Calculations on tetragonal MoTi2HfN4 (space group P4/mmm, No. 123) with r2SCAN meta-GGA yield a density of states within about 0.2 eV of the Fermi level of 0.472 states/eV per atom. Calculations on orthorhombic Li2Ca (space group Imma, No. 74) with WC yield a volume of 27.2 Å³/atom. In experiments on Li2Ca (Fd-3m), the volume is 28.94 Å³/atom (diffraction). Calculations on cubic RuFe (space group Pm-3m, No. 221) with DFT (PBEsol) (remark: without LO-TO splitting) yield a highest zone-center phonon of 197 cm-1. Calculations on orthorhombic HfGeSi2O8 (space group Pmmm, No. 47) with r2SCAN meta-GGA yield a formation energy of -2.69 eV/atom. Calculations on rhombohedral CuTi (space group R-3m, No. 166) with DFT-LDA yield a density of states within about 0.2 eV of the Fermi level of 1.011 states/eV per atom. With DFT (PBEsol), we obtain for Ba2BiTaO6 (space group Pmm2) (remark: doubtful) a hole mass (harmonic mean over directions) of 1.102 m_e. Calculations on orthorhombic GeS (space group Pnma, No. 62) (+1.2% biaxial strain in the (100) plane) with revPBE yield a hole mass (harmonic mean over directions) of 0.477 m_e. As measured, unstrained GeS (orthorhombic layered, Pnma) has a hole mass of 2.44 m_e (along c, 77 K, ARPES). With DFT (PBE), we obtain for Rb2MnSe2 (space group Ibam) a volume of 34.3 Å³/atom. In experiments on it, the volume is 33.13 Å³/atom (diffraction). Calculations on WC-type HfN with DFT (PBEsol) yield a density of 13.73 g/cm³, a mean distance to the nearest neighbour of 2.277 Å, a lattice constant a of 3.058 Å, a lattice constant c of 2.874 Å and a shortest distance from Hf to another atom of 2.277 Å. In experiments on HfN (Fm-3m), the density is 14 g/cm³. Calculations on Sr3Nb2SnO9 (space group P4/mmm) with DFT (PBEsol) yield a density of states within about 0.4 eV of the Fermi level of 0.178 states/eV per atom. With DFT-LDA, we obtain for tetragonal SnNiCoSi (space group P4mm, No. 99) (-1% biaxial strain in the (001) plane) a mean Fermi velocity of 3.577 10⁵ m/s and an energy relative to the unstrained cell of 1.190 meV/atom. With DFT (PBE), we obtain for orthorhombic ordered Hf0.5Zr0.5O2 (space group Cmmm, No. 65) a volume of 12.9 Å³/atom.